When CuGaO2 (delafossite) is measured, the optical gap is 3.6 eV (direct absorption edge).
Q: What does GW (G₀W₀@PBEsol) give for 2H-CuGaO2?
A: The computed energy band gap is 1.93 eV.

Task: estimate the GGA-PBE result for CdZnS2 in P-4m2 (+1% biaxial strain in the (110) plane, other dimensions held) (remark: doubtful).
Answer: static k value 10.3

Experimentally, unstrained Si3N4 (P63/m) has a volume of 10.39 Å³/atom (200 K, diffraction).
Task: estimate the MACE-MPA-0 (machine-learned potential) result for cubic Si3N4 ((001) in-plane biaxial strain of +0.75%).
Answer: volume per atom 8.6 Å³ per atom

Q: What does r²SCAN give for NbTeF2 in P4/mmm, #123 (+3.6% equibiaxial strain in (001), other strain components zero)?
A: The density of states N(E) averaged over approximately E_F ± 0.2 eV is 0.691 states/eV per atom, the mean magnitude of the group velocity on the Fermi surface is 3.964 10⁵ m/s, the energy relative to the unstrained structure is 36.38 meV atom⁻¹ and the ⟨σ_∥⟩ (tension positive) is 6.832 GPa.

Q: What does PBE+D3(BJ) give for AuAlTeSe in Pmm2, #25?
A: The volume per atom is 23.7 Å³ per atom.

Q: What does GGA-PBE give for Zr2CSi in Pmmn, #59 (P = 1.5 GPa)?
A: The density of states N(E) averaged over approximately E_F ± 0.2 eV is 0.274 states/eV per atom.

Q: What does GGA-PBE give for Sc2ZrN2S2 in P-6m2 (on the lattice of In2ZrN2S2) (remark: without LO-TO splitting)?
A: The highest phonon wavenumber at q = 0 (without LO–TO splitting) is 580 1/cm.

Q: What does r²SCAN give for HfGeTi2O8 in P2 (+2.4% biaxial strain in the (001) plane, other dimensions held)?
A: The ⟨σ_∥⟩ (tension positive) is 10.32 GPa.